First-principles data

PBEsol gives Ca2NH in R-3m a V/N of 15.6 Å³/atom. In experiments on Ca2NH (Fd-3m), the volume is 16.28 Å³/atom (293 K, diffraction).

PBEsol predicts that CaSnTeO₆ in P312 has a V/N of 13.4 Å³/atom.